Computed values

formula, space group, functional, "V_MLIP (MLIP-relaxed geometry, not DFT-relaxed) [Å³ per atom]", MLFF formation energy E_form of the MLFF-optimised structure without DFT re-optimisation [eV atom⁻¹], "machine-learned force field energy above the hull of competing phases (MLFF-optimised geometry, not optimised by DFT) [meV/atom]", experimental value
Zn2Hg, "P6_3/mmc, no. 194", "a learned potential, on a structure that the potential relaxed and DFT didn't", 17.36, 0.051, 51, -
HfPt2S4, "I4_1/a, no. 88", "a learned potential, on a structure that the potential relaxed and DFT didn't", 17.48, -0.963, 52, -
AuZn2, I4/mmm, "a learned potential, on a structure that the potential relaxed and DFT didn't", 15.07, -0.206, 28, -
MgGa2As2Te2S2, R-3m, "a learned potential, on a structure that the potential relaxed and DFT didn't", 24.64, -0.661, 45, -
TaSiB, Cmcm, "a learned potential, on a structure that the potential relaxed and DFT didn't", 11.58, -0.522, 77, -
Ca3OsN3, P63/m, "a learned potential, on a structure that the potential relaxed and DFT didn't", 16.49, -0.613, 76, -
Fe2Sb4C2O5F24, C2, "a learned potential, on a structure that the potential relaxed and DFT didn't", 18.00, -2.190, 31, -
bismuth(III) oxide (Bi2O3), "I2_13, no. 199", "a learned potential, on a structure that the potential relaxed and DFT didn't", 17.57, -1.079, 103, Bi2O3 (P-421c): volume 16.88 Å³/atom (diffraction); Bi2O3 (P21/c): formation enthalpy -570.7 kJ/mol (298 K)